Calculated properties

* Mg<sub>5</sub>InGa<sub>4</sub> in No. 123: r²SCAN ρ<sub>calc</sub> 4.39 g/cm³
* ZrTa<sub>3</sub>Fe<sub>8</sub> in No. 160: r²SCAN V/N 13.8 Å³ per atom
* SrPd<sub>6</sub>SiAs<sub>3</sub> in No. 187: r²SCAN free-carrier plasma frequency 3.25 eV, root-mean-square Fermi velocity 3.42 ×10⁵ m/s, product of resistivity and mean free path 17.8 ×10⁻¹⁶ Ω m², smallest principal plasma frequency 3.18 eV, largest principal value of ω<sub>p</sub> 3.38 eV, ρλ product along the best axis 15.7 ×10⁻¹⁶ Ω m²
* Mo<sub>6</sub>AlSn in No. 200: r²SCAN ε′(633 nm) 5.0, absorptive part ε<sub>2</sub> of the complex permittivity for 633 nm light 33
* Th<sub>5</sub>Sb<sub>4</sub>As in No. 166: r²SCAN+rVV10 average net Bader charge per Th atom 1.72 e, average net Bader charge per Sb atom -1.68 e, average net Bader charge per As atom -1.87 e
* Y<sub>3</sub>Au<sub>3</sub>Bi<sub>4</sub> in No. 220: r²SCAN+rVV10 V/N 25.5 Å³ per atom
* TlBi<sub>2</sub>CrO<sub>6</sub> in No. 146: HSE06 computed smallest direct gap 2.33 eV, computed band gap with SOC 2.28 eV
* Ba<sub>2</sub>Sr<sub>3</sub>Al<sub>5</sub>Sn in No. 187: r²SCAN reflectance dip wavelength 540 nm, reflectivity at the dip 50 %
* NiSO<sub>4</sub> (nickel sulfate) in No. 62: r²SCAN+U net spin moment 0.00 μB/atom
* Sc<sub>3</sub>Pd<sub>2</sub>Pt in No. 164: r²SCAN bare intraband plasma frequency ħω_p 5.42 eV, lowest principal unscreened plasma frequency 5.33 eV, lowest volume plasmon energy E<sub>p</sub> 10.88 eV, LSPR quality factor −ε′/ε″ (λ = 633 nm) 0.92, opaque-surface solar absorptance α<sub>sol</sub> 37 %, T<sub>vis</sub> of a 10 nm film 57 %
* BaNb<sub>2</sub>O<sub>3</sub>(PO<sub>4</sub>)<sub>2</sub> in No. 166: HSE06 computed smallest direct gap 3.51 eV, computed band gap with SOC 3.49 eV; vs experiment: band gap = 3.55 eV (powder, UV/Vis spectroscopy)
* Sr<sub>3</sub>Mn<sub>2</sub>RhO<sub>9</sub> in No. 164: r²SCAN+U Mn atomic magnetic moment μ(Mn) 2.72 μ_B, Rh atomic magnetic moment μ(Rh) 0.79 μ_B
* La3Co2Ga2 in Immm: r²SCAN PDOS(E<sub>F</sub>) of lanthanum 5d orbitals per eV per atom of La 0.71, PDOS(E<sub>F</sub>) of lanthanum 4f orbitals per eV per atom of La 0.088, PDOS(E<sub>F</sub>) of cobalt 3d orbitals per eV per atom of Co 0.78, PDOS(E<sub>F</sub>) of gallium 4s orbitals per eV per atom of Ga 0.018, PDOS(E<sub>F</sub>) of gallium 4p orbitals per eV per atom of Ga 0.66
* Ca<sub>2</sub>Mg<sub>3</sub>Ir<sub>2</sub>Ga in No. 8: r²SCAN (remark: metallic, and in good metals electrons carry most of the heat) bulk/shear modulus ratio 1.99, v<sub>l</sub> 3.97 km/s, transverse speed of sound 2.18 km/s, mean sound speed 2.43 km/s, Debye temperature 261 K, lower limit of lattice thermal conductivity 0.60 W m⁻¹ K⁻¹
* Y<sub>6</sub>Ni<sub>2</sub>Te in No. 71: r²SCAN net spin moment 0.00 μB/atom
* Rh<sub>4</sub>AsP in No. 123: r²SCAN number of 3p electrons per phosphorus atom in filled states 3.3, E<sub>F</sub>-referenced center of mass of the occupied P 3p partial DOS -5.67 eV